- triclinic TiAgF6 [P-1, No. 2], +1% biaxial strain in the (001) plane: GGA-PBEsol maximum local spin moment 0.593 μB, E_strain 0.135 meV per atom, mean in-plane stress (negative in compression) 0.141 GPa
- VTe2 [P-6m2]: r2SCAN meta-GGA maximum local spin moment 1.182 μB
- rhombohedral VGaO3 [R-3, No. 148]: HSE06 hybrid DFT maximum local spin moment 1.650 μB
- hexagonal TiWS2Te2 [P-6m2, No. 187], +2% uniaxial strain along [11-20]: DFT-LDA maximum local spin moment 0.000 μB
- rhombohedral Sm6IrO12 [R-3, No. 148]: r2SCAN0 maximum local spin moment 4.877 μB
- rhombohedral CoPtF6 [R-3, No. 148]: PBEsol+SOC maximum local spin moment 2.646 μB, largest absolute orbital contribution to an atom's magnetic moment 0.124 μB
- monoclinic Fe2P2O7 [C2/m, No. 12]: WC maximum local spin moment 3.656 μB
- EuOH [R-3m], -3% biaxial strain in the (0001) plane: GGA-PBEsol maximum local spin moment 6.049 μB, E_strain 18.44 meV per atom, mean in-plane stress (negative in compression) -7.826 GPa
- CaRuO4 [I41/a], +1% biaxial strain in the (001) plane: vdW-DF-cx maximum local spin moment 0.926 μB
- NbMoSeTe3 [P3m1]: DFT-LDA (remark: doubtful: a missing or small moment may come from starting with too little spin, or none) maximum local spin moment 0.000 μB
- tetragonal Sr2MnO2Cl2 [I4/mmm, No. 139], +1.6% uniaxial strain along [001], other dimensions held: MS1 maximum local spin moment 4.482 μB
- cubic Fr2MnI6 [Fm-3m, No. 225]: MGGAC maximum local spin moment 3.740 μB
- cubic Ba2IrZnO6 [Fm-3m, No. 225], at 6 GPa: r2SCAN meta-GGA (remark: not the ground state) maximum local spin moment 1.299 μB
- rhombohedral BiFeO3 [R3c], -1.5% uniaxial strain along [0001], other dimensions held: PBEsol+U maximum local spin moment 4.267 μB [experiment: unstrained BiFeO3 (rhombohedrally distorted perovskite, R3c): ordered moment 4.11 μB (single crystal, for Fe)]
- vacancy-ordered double perovskite Cs2RuBr6: DFT-LDA maximum local spin moment 1.360 μB
- orthorhombic MnTe [Cmc2_1, No. 36], -2.4% biaxial strain in the (100) plane: AM05+U maximum local spin moment 4.437 μB [experiment: unstrained MnTe (hexagonal NiAs type, P63/mmc): ordered moment 4.8 μB (for Mn, neutron diffraction)]